Computed values

Task: estimate the r²SCAN result for ScPtGe (Pnma).
Answer: density 9.97 g/cm³, cohesive energy 5.68 eV/atom and states at Fermi level 0.366 per eV per atom

Task: estimate the r2SCAN+rVV10 result for La2SI (R-3m).
Answer: energy of formation -1.8 eV/atom

Task: estimate the r2SCAN+rVV10 result for In2Te2BrCl (Pm).
Answer: static permittivity 10

Task: estimate the DFT-LDA result for YRu2B2C (I4/mmm).
Answer: depth of absorption at 30.4 nm by TDDFT 20.3 nm, depth of absorption at 58.4 nm by TDDFT 8.7 nm, reflectance at 30.4 nm by TDDFT 1.45 % and reflectance at 58.4 nm by TDDFT 12.2 %

Q: What does HSE give for BiGeAsO6 (R3)?
A: The energy of formation is -1.3 eV/atom.

Task: estimate the r2SCAN+rVV10 result for InTa2S4 (P3m1).
Answer: net moment 0.0 μB/atom

Q: What does BEEF-vdW give for ZrBe2H (P-6m2) (compare: mixture)?
A: The formation energy in BEEF-vdW is -0.251 eV per atom, the spread of the formation energy over BEEF-vdW's ensemble is 0.035 eV per atom, the spread of the energy above the mixture of its competing phases is 21 meV per atom and the share of the ensemble in which it lies below the mixture of its competing phases is 0.0 %.

Task: estimate the r2SCAN+rVV10 result for CuCl (I4/m).
Answer: energy of formation -0.5 eV/atom
When CuCl (F-43m) is measured, the formation enthalpy is -137.2 kJ/mol, or -0.711 eV/atom.

Q: What does RPBE give for ThNi2Si2 (I4/mmm) (compare: structure)?
A: The volume in RPBE is 16.27 Å³ per atom and the formation energy in RPBE is -0.836 eV per atom.
In experiments on ThNi2Si2 (I4/mmm), the volume is 15.87 Å³/atom (diffraction).

Task: estimate the r²SCAN result for Ni3Hg2S2 (R-3m).
Answer: calculated band gap 0.0 eV

Task: estimate the vdW-DF3-opt2 result for Ta2Se3S3 (P21/m).
Answer: density 7.20 g/cm³, energy above competing phases 24 meV/atom and states at Fermi level 0.09 per eV per atom

Q: What does HSE give for K3AuSe2 (R-3c)?
A: The calculated band gap is 3.1 eV.

Task: estimate the GGA-PBEsol result for Ni3CdBiS2 (R-3m).
Answer: phonon-limited resistivity at 300 K along the best direction 17.66 μΩ cm, ratio of the highest to the lowest resistivity by direction 8.49, phonon-limited resistivity at 77 K by Ziman's formula 4.32 μΩ cm, rise of the phonon-limited resistivity with temperature at 300 K 0.36 % per K, Drude lifetime of the electrons at 300 K 16.1 fs and plasma energy in PBEsol 3.48 eV

Q: What does HSE give for Li2AgBiSe3 (Cc)?
A: The calculated band gap is 2.3 eV.

Q: What does GGA-PBEsol give for RbC3 (P-3m1)?
A: The phonon-limited resistivity at 300 K is 13 μΩ cm.

Task: estimate the r2SCAN+rVV10 result for Mg3TaON3 (Cm).
Answer: energy of formation -1.7 eV/atom

Q: What does r2SCAN+rVV10 give for α-Hg3S2Cl2 (I213)?
A: The density-of-states mass of the electrons is 0.36 mₑ, the electron mass in the lightest direction is 0.37 mₑ, the electron mass in the heaviest direction is 0.37 mₑ, the electrons' distance to the next band at their edge is 0.85 eV, the density-of-states mass of the holes is 9.06 mₑ and the hole mass in the lightest direction is 2.38 mₑ.

Task: estimate the r2SCAN+rVV10 with independent particles and r2SCAN+rVV10's gap, where absorption reaches 1 per μm result for demicheleite-(Cl) (BiSCl) (Pnma) (remark: by direct transitions alone, 0.41 eV above the indirect gap).
Answer: photon energy at which absorption reaches 1 per μm 2.53 eV

Q: What does r2SCAN+rVV10 give for Td-MoTe2?
A: The highest plasma frequency of any direction is 1.17 eV and the mean plasma frequency within the layers is 1.12 eV.

Q: What does GGA-PBE give for Pt3Tl2Pb (P6/mmm)?
A: The energy of formation is 0.0 eV/atom.

Q: What does r2SCAN+rVV10 give for rock-salt RbBr (Fm-3m)?
A: The density is 3.42 g/cm³, the energy above competing phases is -312 meV/atom and the cohesive energy is 3.14 eV/atom.
Experiment gives it a density of 3.4 g/cm³ and a cohesive energy of 140.8 kcal/mol.

Task: estimate the PBEsol, at 300 K with vibrations result for GdCo3B2 (P6/mmm).
Answer: volume at 300 K with vibrations by PBEsol 10.71 Å³ per atom
Experimentally, GdCo3B2 (P6/mmm) has a volume of 11.15 Å³/atom (diffraction).

Q: What does r²SCAN give for GaSbO3 (Pc)?
A: The volume is 14 Å³/atom.

Q: What does PBEsol, with the gap widened to HSE06's give for HfSeS (P3m1) (carriers: holes)?
A: The electronic permittivity with the gap widened to HSE06's is 9.5 and the static permittivity with the gap widened to HSE06's is 40.2.

Task: estimate the r2SCAN+rVV10 result for Rb2GeS3 (C2/m).
Answer: net moment 0.0 μB/atom

Q: What does r2SCAN's bands with HSE06's correction to the gap (with spin-orbit coupling) give for AgHoTe2 (P-421m) (remark: 4f levels left out)?
A: The calculated band gap with spin-orbit coupling is 1.36 eV.

Q: What does two-component LDA give for NbPdSi (Pnma)?
A: The positron lifetime in the perfect crystal is 116 ps.

Q: What does RPBE against the same mixture give for Pd2Cu2Zn3Sn (R-3m) (compare: mixture)?
A: The energy in RPBE above the mixture of its competing phases is 48 meV per atom.

Q: What does r2SCAN, of the electrons alone give for HgNbVO6 (Cm)?
A: The birefringence is 0.103 and the refractive index is 2.308.

Q: What does r2SCAN+rVV10 give for NaZr2S3Cl3 (P31m)?
A: The net moment is 0.0 μB/atom.

Task: estimate the r²SCAN result for LiCu2P2 (I4/mmm).
Answer: resistivity at 300 K of a square wire 8 nm wide in r2SCAN 26.6 μΩ cm

Task: estimate the r²SCAN result for LiRhSn4 (I4/mcm).
Answer: energy of formation -0.3 eV/atom